Simulation summary

- tetragonal ordered ZnS0.5Se0.5 [P-4m2]: HSE06 (remark: doubtful: it includes the strain energy of another functional's geometry) energy relative to the R3m order -2.522 meV/atom
- novgorodovaite (CaCH2O3Cl), -2% biaxial strain in the (001) plane: PBE volume 12 Å³/atom [expt.: unstrained CaCH2O3Cl (C2/m): volume = 11.88 Å³/atom (diffraction)]
- rhombohedral Se [R-3]: LDA theoretical smallest direct gap 0.792 eV [expt.: Se (P3221): smallest direct gap = 1.95 eV (at an unstated temperature)]
- tetragonal Fe2Li2PAs [P4mm]: PBEsol volume 14 Å³/atom
- tetragonal Cu2MnZr [P4mm]: PBEsol density 7.809 g/cm³, mean distance to the nearest neighbour 2.606 Å, lattice constant a 4.164 Å, lattice constant c 10.05 Å, mean distance from the Mn site to its first shell of neighbours 2.670 Å
- tetragonal ordered CdS0.5Se0.5 [P-4m2], +3% biaxial strain in the (001) plane: GW (G0W0 from LDA) theoretical band gap 1.4 eV
- tetragonal HfW2CN2 [I4/mmm]: PBEsol (remark: doubtful: it includes the strain energy of another functional's geometry) formation energy -0.4 eV/atom
- tetragonal HfTaC2 [P4/mmm]: r2SCAN formation energy -1.0 eV/atom